First-principles data

| compound | symmetry | case | method | remark | V/N [Å³ per atom] | measured |
|---|---|---|---|---|---|---|
| ordered Hf0.5Zr0.5In0.5Al0.5 | No. 99 | - | r2SCAN+SOC | - | 20.2 | - |
| NbPt7 | Fm-3m | - | DFT-PBEsol | - | 15.2 | - |
| Co3 Fe1 Si2 | No. 8 | Cm chemical order, 53% hetero-pairs | PET-OMat-S (machine-learned potential) | - | 10.7 | - |
| Bi1 Cd2 Ga1 O6 | No. 146 | - | DFT-r2SCAN | - | 12.3 | - |
| Al1 B4 Mn2 W1 | No. 47 | - | DFT-r2SCAN | doubtful | 9.3 | - |
| Bi1 F6 In1 | No. 148 | - | DFT (LDA) | - | 14.2 | - |
| ordered HfZrCSe0.5S0.5 | No. 187 | P-6m2 chemical order, 37% hetero-pairs | DFT-PBEsol | - | 15.2 | - |
| Ag4 F3 H1 | No. 221 | - | DFT-HSE06 | - | 14.8 | - |
| Cu1 Sc2 Ti1 | No. 123 | -1% uniaxial deformation along [001] | DFT-r2SCAN | - | 18.9 | - |
| MgCd2SSe2 | Imm2 | - | DFT-r2SCAN | - | 26.7 | - |
| Au2 Ni1 Sn1 | No. 160 | - | DFT-HSE06 | - | 18.3 | - |
| Al1 Pt1 Zr1 | No. 189 | - | DFT-r2SCAN | doubtful: it relaxed to a cell whose proportions differ from the given one's by over 8% | 17.7 | - |
| As2 Ga1 Ni7 | No. 139 | - | MACE-MPA-0 (machine-learned potential) | - | 12.8 | - |
| Ge1 Ni1 Ta1 | No. 62 | - | SevenNet-0 (machine-learned potential) | - | 14.4 | - |
| Ir1 Sn2 U1 | No. 71 | - | PET-OMat-S (machine-learned potential) | - | 23.3 | - |
| Ba3 Ge4 | No. 65 | -0.5% biaxial strain parallel to (001) | DFT-r2SCAN | - | 31.3 | unstrained Ba3 Ge4 (Cmmm): volume 31.12 Å³/atom (diffraction) |
| Rh1 Sn2 | No. 64 | -1% biaxial strain parallel to (010) | HSE12 | - | 19.8 | unstrained Rh1 Sn2 (I4/mcm): volume 19.25 Å³/atom (diffraction) |
| trirutile-type MgTa2O6 | - | -1.5% uniaxial deformation along [110] | r2SCAN+SOC | - | 11.3 | unstrained MgTa2O6 (P42/mnm): volume 11.38 Å³/atom (diffraction) |
| Ag1 In4 Ta5 | No. 123 | - | DFT-PBEsol | - | 18.5 | - |
| B20 PtAl | - | +1.5% uniaxial deformation along [110] | r2SCAN+SOC | - | 14.6 | - |
| Ce1 Cu4 In2 Y1 | No. 123 | - | MACE-MPA-0 (machine-learned potential) | - | 19.1 | - |
| delta-MoN | No. 186 | - | DFT-HSE06 | - | 9.8 | volume 10.01 Å³/atom (diffraction) |
| Sb3 Sn1 | No. 25 | - | DFT-HSE06 | - | 29.2 | - |
| Hf1 Pt4 Se7 Te3 | No. 156 | - | rev-vdW-DF2 | - | 23.1 | - |